CeS (Fm-3m): calculated and measured properties

Lattice constant a
- calculated, RPBE: 5.758 Å
- calculated, rev-vdW-DF2: 5.672 Å
- calculated, AM05: 5.603 Å
- calculated, BEEF-vdW: 5.817 Å
- calculated, BLYP: 5.858 Å
- calculated, DFT (PBE): 5.687 Å
- calculated, DFT (r2SCAN): 5.8 Å
- calculated, B3LYP: 5.881 Å
- calculated, DFT-LDA: 5.567 Å
- calculated, LAK: 5.899 Å
- calculated, revPBE: 5.74 Å
- calculated, MS2: 5.769 Å
- calculated, rVV10: 5.769 Å
- calculated, DFT (PBEsol): 5.598 Å
- expt.: 5.778 Å (cubic)
- expt.: 5.78 Å (NaCl type)
- expt.: 5.79 Å (cubic)

Density
- calculated, DFT (r2SCAN): 5.84 g/cm³
- calculated, DFT (PBEsol): 6.52 g/cm³
- calculated, DFT (PBE): 6.216 g/cm³
- expt.: 5.9 g/cm³ (cubic, 293 K)
- expt.: 5.88 g/cm³ (293 K)

Volume
- calculated, RPBE: 23.86 Å³/atom
- calculated, vdW-DF2: 26.55 Å³/atom
- calculated, DFT (PBEsol): 21.92 Å³/atom
- calculated, revTPSS: 22.59 Å³/atom
- calculated, PET-OMATPES (a learned potential that was trained on r2SCAN), at its own relaxed structure and not DFT's: 24.41 Å³/atom
- calculated, hybrid DFT (HSE06): 21.81 Å³/atom
- calculated, optB88-vdW: 23.41 Å³/atom
- calculated, DFT-LDA: 21.56 Å³/atom
- calculated, PET-OMat-S (machine-learned potential): 23.08 Å³/atom
- calculated, vdW-DF-cx: 22.23 Å³/atom
- calculated, DFT (PBE): 23 Å³/atom
- calculated, DFT (r2SCAN): 24.39 Å³/atom
- calculated, B3LYP: 25.43 Å³/atom
- calculated, r2SCANh: 24.49 Å³/atom
- expt.: 24.11 Å³/atom (diffraction)

Cohesive energy
- calculated, r2SCAN+rVV10: 6.06 eV/atom
- calculated, DFT (PBE): 5.77 eV/atom
- calculated, DFT (r2SCAN): 5.81 eV/atom
- expt.: 288.83 kcal/mol, or 6.2624 eV per atom

Band gap
- calculated, r2SCAN+SOC: 0.00 eV
- calculated, DFT (PBEsol): 0.00 eV
- calculated, PBE+D3: 0.00 eV
- calculated, DFT-LDA: 0.00 eV
- calculated, TPSS: 0.00 eV
- calculated, WC: 0.00 eV
- calculated, r2SCAN+D4: 0.00 eV
- calculated, hybrid DFT (HSE06): 0.00 eV
- calculated, revPBE: 0.00 eV
- calculated, DFT (PBE): 0.00 eV
- calculated, DFT (r2SCAN): 0.00 eV
- calculated, MS2: 0.00 eV
- expt.: 0 eV (cubic, metallic, no gap)

Bulk modulus
- calculated, DFT (PBEsol): 100.2 GPa
- calculated, SCAN: 74.4 GPa
- calculated, MS2: 78 GPa
- calculated, vdW-DF-cx: 97.8 GPa
- calculated, DFT-LDA: 105 GPa
- calculated, DFT (PBE): 85.85 GPa
- calculated, r2SCAN+rVV10: 77.6 GPa
- calculated, DFT (r2SCAN): 75.2 GPa
- calculated, hybrid DFT (HSE06): 99.18 GPa
- calculated, optB88-vdW: 78.2 GPa
- calculated, revPBE+D3: 96.3 GPa
- calculated, vdW-DF3-opt2: 94.1 GPa
- calculated, revTPSS: 93.2 GPa
- calculated, revPBE: 70.2 GPa
- expt.: 82 GPa